Computed values

| Compound | Symmetry | System | Theory | Remark | Computed smallest direct gap [eV] | expt. |
|---|---|---|---|---|---|---|
| CdSbP | I2$_1$2$_1$2$_1$ | on the lattice of CdAsP | PBEsol | doubtful: the gap is so narrow that the bands may be crossed or inverted | 0.720 | - |
| CsKGeCl6 | F-43m | - | LDA+SOC | - | 1.675 | - |
| HfSnO$_4$ | C2/c | +0.75% biaxial strain in the (100) plane | HSE06 | - | 4.926 | - |
| PbSnO$_3$ | R$\bar{3}$ | at 6 GPa | HSE06 | - | 3.956 | PbSnO3 (Fd-3m) at ambient pressure: band gap 2.8 eV (powder, UV-vis diffuse reflectance) |
| In$_3$P$_2$As | Pmn2$_1$ | - | SOGGA11-X | - | 2.576 | - |
| SrAg$_2$PbCl$_6$ | R$\bar{3}$ | +1.5% uniaxial strain along [1-100], other dimensions held | r²SCAN+rVV10 | - | 3.862 | - |
| In2AlN3 | P63mc | - | evGW0@r²SCAN | doubtful: differences from other cells or methods may come from unequal k-meshes, smearings or other settings | 1.198 | - |
| Ba$_2$SrH$_3$O$_3$Br$_3$ | R3 | +1% uniaxial strain along [11-20] | r²SCAN+D3(BJ) | - | 4.833 | - |